Calculated properties

compound & symmetry & case & functional & volume [Å³ per atom] & expt. \\
\hline
zincblende InBi & - & - & vdW-DF-cx & 38.8 & InBi (P4/nmm): volume = 29.88 Å³/atom (diffraction) \\
Sn2ZrS4Se2 & P3m1 & - & r2SCAN+D3(BJ) & 23.9 & - \\
Sc$_3$Zn$_2$Ga & P4/mmm & - & SevenNet-0 (machine-learned potential) & 19.0 & - \\
BaMgPH & P6$_3$mc & -2% (0001) biaxial strain & r2SCAN+D3(BJ) & 22.1 & - \\
Cs₄H₄TeSSe₂ & Cm, monoclinic & - & optPBE-vdW & 34.8 & - \\
K$_4$HClBr$_2$ & P2/m & +2.25% (001) biaxial strain & PBEsol+D3 & 31.1 & - \\
TeO3 & R-3c & - & LDA & 11.1 & volume = 11.35 Å³/atom (diffraction) \\
GaBN$_2$ & P$\bar{4}$m2 & - & TPSS & 8.5 & - \\
SnIn & C2/m & - & GGA-PBEsol & 26.1 & - \\
BaCu$_2$O$_2$ & I4$_1$/amd & - & r2SCAN+D3(BJ) & 16.2 & volume = 16.48 Å³/atom (diffraction) \\
InAl2GaAs2Sb2 & Pm & - & HISS & 26.9 & - \\
AgSnSb & P3m1 & - & GGA-PBEsol & 24.2 & - \\
FeB$_2$ & Pnma & 20 GPa & r²SCAN & 6.7 & FeB2 (P6/mmm) at ambient pressure: volume = 8.12 Å³/atom (diffraction) \\
Ga$_2$PN & P4/mmm & - & HISS & 13.0 & - \\
low-cristobalite AlPO$_4$ & C222$_1$ & - & HSE & 15.8 & AlPO4 (P3121): volume = 12.86 Å³/atom (diffraction) \\
Ca5Mg & P4/mmm & - & r²SCAN & 39.4 & - \\
AuCu$_3$Zn$_4$ & P4/mmm & - & GGA-PBEsol & 13.1 & - \\
AlGaSc₆Si₄ & C2/m, no. 12 & - & r²SCAN & 18.7 & - \\
LaNiSi & I4$_1$md & - & rev-vdW-DF2 & 20.2 & - \\
Hf4Se3S5 & P3m1 & - & HSE06+D3(BJ) & 22.2 & - \\
Y$_3$AsTe$_2$ & P$\bar{3}$m1 & +0.75% (0001) biaxial strain & LDA & 26.1 & - \\
CsNaZnO2 & C2/c & - & LDA & 15.8 & - \\
SrRh$_2$B$_2$N & I4/mmm & 5 GPa & r²SCAN & 12.2 & - \\
Sr$_2$BiCl & R$\bar{3}$m & - & AM05 & 34.7 & - \\
CoRhAs2 & Pmn21 & - & PET-OMat-S (machine-learned potential) & 14.8 & - \\
Zn3Mg & P63/mmc & - & GGA-PBEsol & 15.4 & - \\
MgAl$_2$Se$_4$ & I$\bar{4}$2m & - & GGA-PBEsol & 24.7 & - \\
Ba$_2$LaTaO$_6$ & R$\bar{3}$ & -1.2% (10$\bar{1}$0) biaxial strain & GGA-PBEsol & 15.7 & - \\
Ca$_3$MgAg$_2$ & P4/mmm & - & r²SCAN & 27.1 & - \\
HfScTi$_2$P$_2$ & P4mm & - & MACE-MPA-0 (machine-learned potential) & 16.2 & - \\
ZrMnFeP2 & F222 & - & TM & 12.7 & - \\
TiZrBi & I4/mmm & - & r2SCAN+SOC & 22.3 & - \\